- WMo3SSe7 (P3m1, No. 156): rev-vdW-DF2 V/N 20.2 A^3/atom
- cubic InP (F-43m, No. 216), -2.25% uniaxial deformation along [110], cell otherwise fixed: HSE06@PBE theoretical lowest direct bandgap 1.359 eV; vs experimental value: unstrained InP (F-43m): band gap 1.34 eV (298 K)
- ordered AlP0.5As0.5 (R3m, No. 160): DFT (PBE) aggregate shear-wave velocity VS 3.800 km s⁻¹, θD^el 447.6 K
- GeIn2STe3 (R3m, No. 160): rev-vdW-DF2 ΔEf -0.28 eV/atom
- ordered Si0.1Ge0.9 (Imm2, No. 44): PET-OMat-S (machine-learned potential) V/N 23.5 A^3/atom
- β-quartz SiO2: PBEsol+D3 (remark: doubtful: it includes the strain energy of another functional's geometry) total energy with respect to the C2221 structure -1.77 meV per atom
- pyrochlore Lu2Sn2O7: r2SCAN+rVV10 V/N 12.3 A^3/atom
- rock-salt NaF, -2% axial strain in the [110] direction: DFT-LDA E_strain 1.227 meV per atom, uniaxial stress (tension positive) -1.721 GPa
- cubic CsPbBr3 (Pm-3m, No. 221), (111) in-plane biaxial strain of +2%: DFT (PBE) a-axis lattice constant 6.037 Å, density ρ 4.382 g/cm^3, average nearest-neighbor distance 3.256 Å, shortest bond length from Pb to its first coordination sphere 3.018 Å, maximum first-shell bond length around lead 3.018 Å, out-of-plane strain ε⊥ for the (111) orientation -2.518 %; vs experimental value: unstrained CsPbBr3 (orthorhombic, Pnma): density 4.86 g/cm³; unstrained CsPbBr3 (perovskite, Pm-3m): a = 5.874 Å (high-temperature form)
- SnSiGe2 (P3m1): MACE-MPA-0 (machine-learned potential) V/N 25.3 A^3/atom
- TaNbN2 (P-6), +3% uniaxial strain along [0001]: DFT (PBEsol) mean ε_trans -0.677 %
- ordered WS1.5Te0.5 (P3m1, No. 156), +1% axial strain in the [1-100] direction: rev-vdW-DF2 V/N 19.7 A^3/atom
- Sc5FeSb3 (P6_3/mcm, No. 193): DFT (PBE) ΔEf -0.67 eV/atom
- 1T-TiSe2, (0001) in-plane biaxial strain of -2.4%: PBE+D3(BJ) V/N 19.8 A^3/atom; vs experimental value: unstrained TiSe2 (P-3m1): volume 21.80 Å³/atom (diffraction)
- Na14Co2O9 (P-3): PBE+U ΔEf -1.47 eV/atom
- B6N5As (P-62m, No. 189): GFN1-xTB (tight binding) min. optical phonon freq. at Γ (imag. as negative) -202.1 1/cm
- NiCd4 (I4/mmm, No. 139): PET-OMat-S (machine-learned potential) V/N 22.9 A^3/atom
- ordered Hf0.25Ti0.75O2 (C222, No. 21), external pressure of 12 GPa: GFN1-xTB (tight binding) theoretical bandgap energy 1.55 eV
- CoPt2Ni2Si4 (P3m1): DFT (PBE) V/N 14.4 A^3/atom
- MgZnO2 (Cm): HSE06@PBE theoretical lowest direct bandgap 3.710 eV; vs experimental value: MgZnO2 (alloy, P63mc): band gap 4.5 eV (film)
- AsCl3 (P2_12_12_1, No. 19), -3% axial strain in the [001] direction: rev-vdW-DF2 V/N 27.4 A^3/atom
- FeCoNi2Si8 (P4mm, No. 99): DFT (PBE) D(E) averaged from about 0.4 eV below to about 0.4 eV above EF 0.337 states/eV per atom
- Au3In (P-3m1): DFT (PBEsol) ΔEf 0.00 eV/atom
- Ba2FeNbO6 (Fm-3m, No. 225): r2SCAN meta-GGA net magnetic moment μ 0.00 μB per atom
- TiTa5Ru6 (P2/m), -2% biaxial strain in the (010) plane: DFT (PBE) D(E) averaged from about 0.4 eV below to about 0.4 eV above EF 0.624 states/eV per atom, E_strain 16.14 meV per atom, mean in-plane stress (negative in compression) -8.440 GPa
- NiMo2 (P-3m1, No. 164): EAM (force field) (remark: doubtful: the cell is unstable against strain in DFT) bulk modulus B0 98 GPa
- NaCl-type CaSe: HSE06 hybrid DFT theoretical lowest direct bandgap 4.021 eV; vs experimental value: smallest direct gap 4.9 eV (at an unstated temperature)
- NiCu3Al (R3m): EAM (force field) min. optical phonon freq. at Γ (imag. as negative) 51.57 1/cm
- RbGeBr2I (P4/mmm, No. 123), external pressure of 2 GPa: DFT (PBE) a-axis lattice constant 5.424 Å, c 5.784 Å, density ρ 4.340 g/cm^3, average nearest-neighbor distance 2.973 Å, shortest bond length from Br to its first coordination sphere 2.712 Å, maximum first-shell bond length around bromine 2.712 Å
- RbOH (Cmcm, No. 63), +3% [010]/[001] shear strain: r2SCAN meta-GGA harmonic mean of the directional hole effective masses 2.033 m₀, E_strain 0.246 meV per atom, τ 0.160 GPa
- Ag9InSn2 (P-6m2), -1.2% biaxial strain in the (11-20) plane: DFT (PBE) out-of-plane strain ε⊥ for the (11-20) orientation 2.159 %
- RuNbN (P3m1, No. 156): MACE-MPA-0 (machine-learned potential) (remark: doubtful: it relaxed to a cell whose proportions differ from the given one's by over 8%) ΔEf -0.21 eV/atom